- ZnCd₃SeTe₃ (Pmm2): MS-PBEl hole conductivity effective mass (directional harmonic mean) 0.181 mₑ
- Cs₂Na₂OI₂ (I4/mmm): r2SCAN+D3(BJ) me* 0.55 mₑ
- Zn₂AlBiO₆ (R3): r2SCAN+D3(BJ)-ATM orientationally averaged electronic relative permittivity εr,∞ 4.920, static refractive index n(0) averaged over directions 2.218
- tetragonal YOF, applied [110]–[001] shear of +4.5%: HLE16 calculated Eg 6.14 eV [experiment: unstrained YOF (R-3m): band gap = 7.2 eV (powder)]
- Al₂SiSe (I4̄2d): DFT (PBEsol) (remark: doubtful) ε(0) 13.4
- Mg₂PtZn₃ (R3̄m): AM05 average volume per atom 15.8 Å3/atom
- K₂ScSbTe₄ (P2/m): SevenNet-0+D3(BJ) (machine-learned potential) formation energy -0.91 eV per atom
- Li₂TiN₂ (P3̄m1): PET-MAD-S 1.6 (machine-learned potential) average volume per atom 8.8 Å3/atom